Computed values

compound; symmetry; experiment; functional; ΔEf [eV/atom]
orthorhombic chromium monoboride; -; formation enthalpy = -75.3 kJ/mol, or -0.39 eV/atom (298.15 K); PBE0; -0.09
orthorhombic copper(II) telluride; -; formation enthalpy = -23.6 kJ/mol (powder, 298 K, emf); optB86b-vdW; -0.04
spinel zinc cobaltite; -; -; PBE0; -1.48
LuCo₃B₂; No. 191; -; B3LYP; -0.29
pyrite-type nickel disulfide; -; formation enthalpy = -140 kJ/mol (298 K); RPBE; -0.13
tetragonal ADA (ADA); -; formation enthalpy = -251.47 kcal/mol (298 K); r2SCAN meta-GGA; -0.93
RbClO3; R3m; formation enthalpy = -392.4 kJ/mol, or -0.8134 eV/atom (298 K); vdW-DF3-opt2; -0.88
Ba5Ta4O15; P-3m1; -; optB88-vdW; -3.34